- NbSiC2 (space group P3m1), uniaxial [0001] strain of -2.4%: PET-MAD-S 1.6 (machine-learned potential) volume 12 Å³/atom
- Au2Ni3Sn2 intermetallic (space group Cm), uniaxial [010] strain of -1.6%: PET-OMat-S (machine-learned potential) volume 17 Å³/atom
- Cu7Al2Ga2 intermetallic (space group P-6m2): DFT-PBE volume 14 Å³/atom
- Pb2SSe (space group P3m1): PET-OMat-S (machine-learned potential) volume 35 Å³/atom
- HfZr3N4 (space group P-6m2): DFT-r2SCAN volume 12 Å³/atom
- InB2N3 (space group P6_3/mmc): rev-vdW-DF2 volume 13 Å³/atom
- Hf5CuSn3 intermetallic (space group P6_3/mcm), at 8 GPa: SevenNet-l3i5 (machine-learned potential) volume 19 Å³/atom
- Ta2O5 (space group C2/m), +1.6% uniaxial strain along [010]: DFT-PBEsol volume 18 Å³/atom [expt.: unstrained Ta2O5 (Pmmm): volume = 12.73 Å³/atom (diffraction)]
- ordered PdTe0.5Se0.5 (space group P-6m2): SevenNet-l3i5 (machine-learned potential) volume 25 Å³/atom
- Sc4IrCuAl2 intermetallic (space group R-3m): DFT-PBE volume 18 Å³/atom
- body-centered cubic strontium: DFT (LDA) volume 46 Å³/atom [expt.: Sr (Fm-3m): volume = 56.32 Å³/atom (diffraction)]
- zinc-blende gallium phosphide (space group F-43m): GFN1-xTB (tight binding) volume 23 Å³/atom [expt.: volume = 20.24 Å³/atom (diffraction)]